Calculated properties

Calculations on GeS3Sn2 (P-3m1) with AM05 yield an incompressibility of 62 GPa.
With EAM (force field), we obtain for Fe (iron) (Fm-3m) an incompressibility of 101 GPa. When Fe (Im-3m) is measured, the bulk modulus is 168.3 GPa (300 K).
With AM05, we obtain for AgCl6Cs2Y (Fm-3m) an incompressibility of 25 GPa.
With EAM (force field), we obtain for Au7Pd (Fm-3m) an incompressibility of 171 GPa.
Calculations on Sr6N2BiAs (Fm-3m) (on the lattice of Sr6N2BiSb) with r²SCAN yield an incompressibility of 44 GPa.
Calculations on GeLi3 (Fm-3m) with PBEsol yield an incompressibility of 34 GPa.
Calculations on GaTi3 (Fm-3m) with PBEsol yield an incompressibility of 123 GPa.
With MACE-MPA-0 (machine-learned potential), we obtain for Al4GaSb5 (Cm) an incompressibility of 53 GPa.
Calculations on Mg3SSeTe (Imm2) with MACE-MPA-0 (machine-learned potential) yield an incompressibility of 47 GPa.
With PET-OMat-S (machine-learned potential), we obtain for Cr3GeNa3O8 (P2/m) an incompressibility of 103 GPa.
Calculations on Au4InSn (C2) with PET-MAD-S 1.6 (machine-learned potential) (remark: doubtful) yield an incompressibility of 87 GPa.
With PET-OMAD-S (machine-learned potential), we obtain for AlTaCSi (R3m) an incompressibility of 166 GPa.
With SevenNet-0 (machine-learned potential), we obtain for O6SiSnZn2 (P2_1/c) an incompressibility of 198 GPa.
With MACE-MPA-0 (machine-learned potential), we obtain for Cd2S5Se3Zn6 (P3m1) an incompressibility of 57 GPa.
With PBE, we obtain for AsAlO3 (R3m) an incompressibility of 102 GPa.
Calculations on GeSeSn2Te2 (P-3m1) with PET-OMAD-S (machine-learned potential) yield an incompressibility of 47 GPa.
With PBEsol, we obtain for Na3NbS4 (P-43m) an incompressibility of 9 GPa.
With PBEsol, we obtain for Hf2N2S (P6_3/mmc) an incompressibility of 184 GPa.
Calculations on Y2PTe2Se (P-3m1) with MACE-MPA-0 (machine-learned potential) yield an incompressibility of 64 GPa.
With SevenNet-0 (machine-learned potential), we obtain for cubic lithium bismuthide an incompressibility of 29 GPa.
With MACE-MPA-0 (machine-learned potential), we obtain for GeO6SnZn2 (R3) an incompressibility of 184 GPa.
Calculations on L12 MnPt3 (Pm-3m) with optB88-vdW yield an incompressibility of 215 GPa.
With PET-MAD-S 1.6 (machine-learned potential), we obtain for HgZn2S3 (P3m1) an incompressibility of 67 GPa.
With PBE, we obtain for Na (sodium) (Im-3m) an incompressibility of 8 GPa. In the lab, Na (Im-3m) shows a bulk modulus of 7 GPa.
Calculations on GePb2Sn (P-4m2) with vdW-DF-cx yield an incompressibility of 37 GPa.
Calculations on HfN2Zr (C2) with SevenNet-0 (machine-learned potential) yield an incompressibility of 269 GPa.
Calculations on cubic perovskite barium stannate with PBE yield an incompressibility of 119 GPa. Experiment gives it a bulk modulus of 178 GPa (cubic perovskite, powder, high-pressure x-ray diffraction).
Calculations on CoNiSn (P3m1) with PET-OMat-S (machine-learned potential) yield an incompressibility of 147 GPa.
With MACE-MPA-0+D3(BJ) (machine-learned potential), we obtain for AlN (aluminum nitride) (pressure: 10 GPa) an incompressibility of 231 GPa. When AlN (wurtzite, P63mc) at ambient pressure is measured, the bulk modulus is 220 GPa.
Calculations on Br4MgZn (Cmmm) with SevenNet-l3i5 (machine-learned potential) (remark: doubtful: the cell is unstable against strain in DFT) yield an incompressibility of 22 GPa.
With PET-OMAD-S+D3(BJ) (machine-learned potential), we obtain for C5Si4Sn (P3m1) an incompressibility of 199 GPa.
Calculations on I3P3Sc8 (C2/m) with PBE yield an incompressibility of 48 GPa.